{"formula": "half-Heusler LiZnAs", "sg": "F-43m", "xc": "rSCAN", "Poisson's ratio (Hill average)": 0.194, "longitudinal speed of sound in a polycrystal [km/s]": 5.097, "transverse speed of sound in a polycrystal [km/s]": 3.140, "elastic Debye temperature [K]": 399.7}
{"formula": "simple cubic Sn", "case": "input structure in space group R-3m", "xc": "GFN1-xTB (tight binding)", "energy relative to the Pm-3m structure [meV/atom]": -16.32}
{"formula": "Hf1 O6 Pb1 Sn1 Sr1", "sg": "Pmmm", "case": "pressurized to 3 GPa", "xc": "DFT-PBE", "volume [Å³ per atom]": 13.9}
{"formula": "BaSrRu2O6", "sg": "Fm-3m", "xc": "MACE-MPA-0 (machine-learned potential)", "volume [Å³ per atom]": 13.0}
{"formula": "CdAs2 (cadmium arsenide)", "sg": "I4_122", "case": "+1% (001) biaxial strain", "xc": "B3LYP", "calculated smallest direct gap [eV]": 1.780}
{"formula": "Hf4CN", "sg": "I-4m2", "case": "-0.75% biaxial strain in the (001) plane", "xc": "PET-OMat-S (machine-learned potential)", "energy relative to the unstrained cell [meV/atom]": 2.314, "mean in-plane stress, positive in tension [GPa]": -3.099}
{"formula": "Cu-Zn-Sn compound CuZn3Sn2", "sg": "Pmm2", "case": "+0.5% (100) biaxial strain", "xc": "DFT-PBEsol", "density of states within about 0.2 eV of the Fermi level [states/eV per atom]": 0.316, "mean in-plane stress, positive in tension [GPa]": 0.650}
{"formula": "Zn3InGaO6", "sg": "R3m", "xc": "DFT-PBE", "remark": "doubtful: the differences between the cells may be largely numerical noise or rounding", "hole mass (harmonic mean over directions) [m_e]": 0.899}
{"formula": "S1 Se1 Sn1", "case": "2D sheet, strained -1% along both in-plane axes", "xc": "HSE06@PBE", "remark": "doubtful", "ionization potential [eV]": 6.65}
{"formula": "TaTi3Si4 (tantalum titanium silicide)", "sg": "Pm", "xc": "PET-MAD-S 1.6 (machine-learned potential)", "formation energy [eV per atom]": -0.74}
{"formula": "Al1 As1 B1 N1", "sg": "R3m", "case": "using the AlBNP cell parameters", "xc": "DFT-r2SCAN", "mean distance to the nearest neighbour [Å]": 1.883, "mean distance from the As site to its first shell of neighbours [Å]": 1.964}
{"formula": "Li2IrO3 (lithium iridium oxide)", "sg": "C2/m", "xc": "DFT (LDA)", "largest spin moment on one atom [μB]": 0.529, "expt.": "Li2IrO3 (Fddd): ordered moment 0.47 μB (for Ir, for a moment that rotates on an ellipse, at 5.6 K, by neutron diffraction, on a powder)"}
{"formula": "Pb4Sn2P2O13", "sg": "Imm2", "xc": "revTPSS", "calculated smallest direct gap [eV]": 1.513}
{"formula": "TaMoS2Se2", "sg": "P3m1", "case": "at 6 GPa", "xc": "LDA+SOC", "density of states within about 0.2 eV of the Fermi level [states/eV per atom]": 0.429}
{"formula": "WMoS4", "case": "sheet", "xc": "DFT-r2SCAN", "mean distance to the nearest neighbour [Å]": 2.414, "height between the outermost atoms [Å]": 3.451, "lattice constant a [Å]": 3.199, "lattice constant b [Å]": 5.708, "mean distance from the S site to its 3 nearest neighbours [Å]": 2.442}
{"formula": "LiFe6SnGe3 (lithium iron tin germanide)", "sg": "R3m", "case": "-2.4% (0001) biaxial strain", "xc": "DFT-PBE", "net magnetic moment [μB per atom]": 0.98}
{"formula": "ordered Sn0.25Si0.25Ge0.5", "sg": "P3m1", "xc": "DFT (LDA)", "remark": "doubtful: it includes the strain energy of another functional's geometry", "formation energy [eV per atom]": 0.11}
{"formula": "Ta-Ru compound TaRu", "sg": "R-3m", "xc": "TPSS", "calculated band gap [eV]": 0.00}
{"formula": "ordered Hf0.5Zr0.5WMo", "sg": "Imm2", "case": "pressurized to 6 GPa", "xc": "TPSS", "density of states within about 0.2 eV of the Fermi level [states/eV per atom]": 0.474}
{"formula": "AsTaF8", "sg": "Cmmm", "xc": "PET-MAD-S 1.6+D3(BJ) (machine-learned potential)", "lowest optical phonon at the zone centre (negative if imaginary) [cm⁻¹]": -206.8}
{"formula": "ordered Sn0.5Ge0.2Si0.3", "sg": "R3m", "xc": "GFN1-xTB (tight binding)", "bulk modulus [GPa]": 60}
{"formula": "Heusler MnCo2Sb", "sg": "Fm-3m", "xc": "revPBE", "mean Fermi velocity [10⁵ m/s]": 5.008, "largest spin moment on one atom [μB]": 3.384}
{"formula": "ordered ZnSe0.5S0.5", "sg": "P3m1", "case": "P3m1 chemical order, 12% hetero-pairs", "xc": "PBE+D4", "remark": "doubtful: it includes the strain energy of another functional's geometry", "formation energy [eV per atom]": -0.82}
{"formula": "HfN", "sg": "F-43m", "case": "-2.4% biaxial strain in the (001) plane", "xc": "PW91", "density of states within about 0.2 eV of the Fermi level [states/eV per atom]": 0.323, "mean Fermi velocity [10⁵ m/s]": 7.374, "energy relative to the unstrained cell [meV/atom]": 16.60, "mean in-plane stress, positive in tension [GPa]": -7.577}
{"formula": "CdZn3S2Te2", "sg": "Cmm2", "case": "-1% biaxial strain in the (010) plane", "xc": "DFT-PBEsol", "volume [Å³ per atom]": 24.4}
{"formula": "C1 O8 Si1 Sn2", "sg": "C2", "xc": "DFT-PBEsol", "remark": "doubtful: it includes the strain energy of another functional's geometry", "formation energy [eV per atom]": -1.64}
{"formula": "Hf2NbMoN4", "sg": "P3m1", "case": "-1.6% biaxial strain in the (0001) plane", "xc": "DFT-PBE", "lattice constant a [Å]": 2.958, "lattice constant c [Å]": 11.64, "density [g/cm³]": 11.33, "mean distance to the nearest neighbour [Å]": 2.235, "shortest distance from Hf to its first shell of neighbours [Å]": 2.259, "longest distance from Hf to its first shell of neighbours [Å]": 2.271}
{"formula": "ordered HfS1.5Se0.5", "sg": "P3m1", "xc": "MACE-MPA-0+D3(BJ) (machine-learned potential)", "elastic constant C44 [GPa]": 8.60, "Poisson's ratio (Hill average)": 0.242}
{"formula": "ZrWC2", "sg": "Pmm2", "xc": "DFT-r2SCAN", "density of states within about 0.2 eV of the Fermi level [states/eV per atom]": 0.702, "mean Fermi velocity [10⁵ m/s]": 3.085}
{"formula": "Hf-Ni-Sn compound HfNi4Sn", "sg": "F-43m", "case": "+1% (001) biaxial strain", "xc": "DFT-PBEsol", "volume [Å³ per atom]": 13.3}
{"formula": "MoVS4 (molybdenum vanadium sulfide)", "sg": "P-6m2", "case": "+3% (0001) biaxial strain", "xc": "PBE+D3(BJ)", "density of states within about 0.2 eV of the Fermi level [states/eV per atom]": 0.309, "spin polarisation near the Fermi level [%]": -54.96, "largest spin moment on one atom [μB]": 0.751, "energy relative to the unstrained cell [meV/atom]": 22.84, "mean in-plane stress, positive in tension [GPa]": 7.011}
{"formula": "Co-Cd compound CoCd", "sg": "P-6m2", "xc": "MACE-MPA-0 (machine-learned potential)", "formation energy [eV per atom]": 0.42}